Task: estimate the GGA-PBEsol result for cesium lead iodide (space group Cmcm, orthorhombic) (-0.8% biaxial strain in the (001) plane).
Answer: median optical transition energy 4.486 eV, energy difference ΔE with respect to the unstrained lattice 0.432 meV atom⁻¹ and average in-plane normal stress (+ tensile, − compressive) -0.191 GPa

Q: What does HSE06@PBE give for W4SeTe7 (space group Pm, monoclinic) (+2.4% uniaxial strain along [100])?
A: The calculated minimum direct band gap is 1.120 eV.

Task: estimate the MN12-SX result for gallium(II) sulfide (space group R-3m, rhombohedral) (+2% biaxial strain in the (10-10) plane).
Answer: calculated energy band gap 2.59 eV
In experiments on GaS (3-layer polytype, R-3m), the band gap is 2.55 eV (film, room-temperature photoluminescence).

Task: estimate the r2SCAN+rVV10 result for Ir3MoSi5 (space group P3m1, trigonal).
Answer: cell volume per atom 15.6 Å^3/atom

Q: What does HSE give for SrMnAs (space group P4/nmm) (at 4.5 GPa) (remark: doubtful: it relaxed to a cell whose proportions differ from the given one's by over 8%)?
A: The K_0 is 62 GPa.

Task: estimate the r2SCAN+D3(BJ) result for dehydroxylated pyrophyllite (Al2Si4O11) (space group P-1).
Answer: calculated minimum direct band gap 4.935 eV

Task: estimate the GGA-PBEsol result for Ga7N2P2Sb3 (space group R3m, rhombohedral).
Answer: cell volume per atom 20.9 Å^3/atom

Task: estimate the r²SCAN result for CuScSe2 (space group P3m1).
Answer: K_0 76 GPa